DFT results

| formula | symmetry | case | method | remark | result | measured |
|---|---|---|---|---|---|---|
| BaO6PRh | P312 | - | hybrid DFT (HSE06) | - | calculated bandgap energy 1.36 eV | - |
| ordered Ge2.5Si1.5C3 | Cm | - | PET-MAD-S 1.6 (machine-learned potential) | - | θD^el 680.1 K | - |
| OV | P4/nmm | - | DFT (PBEsol) | - | mean atomic volume 8.7 Å3/atom | OV (Fm-3m): volume 8.57 Å³/atom (diffraction) |
| AuCu4Sn | F-43m | - | DFT (PBEsol) | - | bulk elastic modulus 139 GPa | - |
| Nb4CuGa | I422 | - | DFT (PBEsol) | - | lowest zone-center optical phonon frequency (negative if imaginary) 109.6 cm^-1 | - |
| AuHf2Ru | Fm-3m | constrained to the Hf2RuCu lattice | DFT-LDA | - | calculated bandgap energy 0.00 eV | - |
| fluorite-type Cl2Sr | Fm-3m | - | DFT-LDA | - | calculated bandgap energy 5.11 eV | band gap 7.5 eV |
| CsIO3 | R3m | - | DFT (PBEsol) | without LO-TO splitting | maximum zone-center phonon frequency (no LO-TO splitting) 727 cm^-1 | - |